Simulation summary

Calculations on MgCuN in P4₂/mmc with MACE-MPA-0 (machine-learned potential) yield a heat of formation of -0.30 eV/atom.

Calculations on Al₃NPSb in P3m1 with HSE06 (remark: doubtful: it includes the strain energy of another functional's geometry) yield a heat of formation of -0.29 eV/atom.

With r²SCAN, we obtain for Co₄Ni₂Al₅In in I4/mmm a heat of formation of -0.41 eV/atom.

With N12, we obtain for RbNa₂TaSe₄ in I-42m a heat of formation of -0.92 eV/atom.

With GGA-PBEsol, we obtain for HfV₃N₂ in Amm2 a heat of formation of -1.05 eV/atom.

Calculations on TiW5Sb2 in P-4m2 with MACE-MPA-0 (machine-learned potential) yield a heat of formation of 0.30 eV/atom.

With LDA, we obtain for Au₂Ni₂SnSb in I4mm (remark: doubtful: it includes the strain energy of another functional's geometry) a heat of formation of -0.12 eV/atom.

With r2SCAN+SOC, we obtain for Ba₂Lu₂Ag₂SeS₅ in Cm (remark: doubtful: it includes the strain energy of another functional's geometry) a heat of formation of -1.83 eV/atom.

With rVV10, we obtain for Ba₃Hf₂ZrO₉ in Cmmm (remark: doubtful: it includes the strain energy of another functional's geometry) a heat of formation of -3.61 eV/atom.

With PET-OMat-S (machine-learned potential), we obtain for γ-Si₃N₄ a heat of formation of -1.01 eV/atom. Experiment gives it a formation enthalpy of -776 kJ/mol (powder, oxide melt drop solution calorimetry).

With SCAN, we obtain for MgLaCu₂Ge₂ in P-3m1 (remark: doubtful: it includes the strain energy of another functional's geometry) a heat of formation of -0.57 eV/atom.

Calculations on InAl3NSb3 in R3m with HSE06 yield a heat of formation of -0.09 eV/atom.

Calculations on SnAu₂Sb in Pm with SevenNet-0 (machine-learned potential) yield a heat of formation of -0.11 eV/atom.

With HSE06, we obtain for LaBi2O4Br in P4/mmm a heat of formation of -1.98 eV/atom.

Calculations on delafossite YCuO₂ in R-3m with r2SCAN+D3(BJ)-ATM yield a heat of formation of -2.61 eV/atom.

With r²SCAN, we obtain for ZnBe₄SSe₄ in I-4m2 a heat of formation of -0.95 eV/atom.

With optB88-vdW, we obtain for Mg₂HgZnSe₄ in P-4m2 a heat of formation of -0.95 eV/atom.

Calculations on CaZrCo₂ in P4/mmm with RPA@PBEsol (remark: doubtful: it includes the strain energy of another functional's geometry) yield a heat of formation of 0.05 eV/atom.

Calculations on Zn₅S₄Te in R3m with vdW-DF2 yield a heat of formation of -0.83 eV/atom.

Calculations on MgSeO₄ in Pmn2₁ with r²SCAN yield a heat of formation of -1.56 eV/atom. Experimentally, MgSeO4 (phase not stated) has a formation enthalpy of -968.51 kJ/mol (298 K).

Calculations on SrCO3 in Imm2 with LDA yield a heat of formation of -2.58 eV/atom. Experimentally, SrCO3 (Pnma) has a formation enthalpy of -1220.1 kJ/mol, or -2.5291 eV/atom (298 K).

With rVV10, we obtain for TiPtSTe₃ in Pm a heat of formation of -0.61 eV/atom.

Calculations on Zr₂TiVN₄ in P3m1 with r2SCAN+SOC yield a heat of formation of -1.57 eV/atom.

With r²SCAN, we obtain for LiIn₂AsTe₂ in I-4m2 a heat of formation of -0.64 eV/atom.